Simulation summary

When tetragonal TiVCu3In3 in No. 99 is calculated with SevenNet-0 (machine-learned potential) (remark: doubtful: it relaxed to a cell whose proportions differ from the given one's by over 8%; without LO-TO splitting), the top zone-centre optical mode is 236 1/cm.

We ran PBEsol on tetragonal MoZrN2 in No. 123 (lattice fixed to that of HfZrN2) and found that its DOS within ~0.2 eV of EF is 0.691 states/eV per atom, its average Fermi velocity is 4.632 10⁵ m/s, its G_VRH is 94.59 GPa, its Young's modulus E in the Hill approximation is 249.1 GPa, its C11 is 331.7 GPa and its C12 is 235.6 GPa.

We ran LDA on cubic TaGe in No. 216 and found that its cell volume per atom is 24 Å3/atom.

In experiments on GaAs (F-43m), the band gap is 1.5 eV (zincblende). We ran PBE on zinc-blende gallium(III) arsenide and found that its theoretical electronic band gap is 0.2 eV.

We ran PBE on Dy2NiAl12 in P4/nbm and found that its cell parameter a is 5.893 Å and its lattice parameter c is 16.12 Å.

When tetragonal AgLaTa2O7 in No. 123 is calculated with SevenNet-l3i5 (machine-learned potential), the C11 is 251.1 GPa, the C12 is 7.57 GPa, the C13 is 54.96 GPa, the C33 is 127.6 GPa and the C44 is -354.0 GPa.

When trigonal Ru2Ir5Co5 in No. 156 ((10-10) in-plane biaxial strain of +2%) is calculated with PBEsol, the DOS within ~0.4 eV of EF is 1.212 states/eV per atom, the DOS spin polarization near EF is -2.72 %, the largest local magnetic moment (spin contribution) is 1.739 μ_B, the E(ε) − E(0) is 17.36 meV/atom and the mean in-plane stress σ∥ (positive = tensile) is 10.44 GPa.

When rhombohedral ordered GdSe0.5S0.5 in No. 166 is calculated with SevenNet-l3i5 (machine-learned potential), the bulk modulus is 74 GPa.

Measurements on HfPdSi (Pnma) find a = 6.57, b = 3.874, c = 7.565 Å (diffraction, on the paper's own axes). We ran PBE on orthorhombic HfPdSi in No. 62 (at 15 GPa) and found that its cell parameter a is 6.423 Å, its unit cell dimension b is 3.795 Å, its lattice parameter c is 7.441 Å, its density ρ is 11.46 g/cc, its average nearest-neighbor distance is 2.515 Å and its shortest Pd–neighbor distance in the first coordination shell is 2.435 Å.

We ran LDA on In3AlP3As in P3m1 (-0.75% uniaxial strain along [0001]) and found that its effective mass of electrons is 0.05 m_e.

When tetragonal PbCaRu2O6 in No. 121 is calculated with SevenNet-0 (machine-learned potential), the cell volume per atom is 12 Å3/atom.

We ran optB86b-vdW on orthorhombic Sr2ZrGeO6 in No. 38 and found that its hole effective mass (harmonic mean over directions) is 1.470 m_e.